formula & symmetry & case & functional & volume [Å³/atom] & measured \\
\hline
silver aluminum telluride & R$\bar{3}$m & - & r²SCAN & 24.8 & AgAlTe2 (I-42d): volume = 29.31 Å³/atom (diffraction) \\
In$_{2}$AlBP$_{4}$ & Amm2 & - & GFN1-xTB (tight binding) & 21.4 & - \\
Sn2S3Se & P-3m1 & - & r2SCAN+D3(BJ) & 23.9 & - \\
ordered NbAs$_{0.5}$P$_{0.5}$ & Pc & - & HSE & 16.4 & - \\
chalcopyrite CuTlSe$_{2}$ & - & - & rVV10 & 27.2 & volume = 24.81 Å³/atom (diffraction) \\
K2InCl5 & C2 & - & AM05 & 36.4 & - \\
alpha-PbO2-type SnO2 & Pbcn & +2.4% biaxial strain in the (001) plane & rigid-ion Morse (force field) & 12.2 & unstrained SnO2 (P42/mnm): volume = 11.92 Å³/atom (diffraction) \\
BaAlBO3F2 & P63/m & - & r²SCAN & 12.1 & volume = 12.12 Å³/atom (diffraction) \\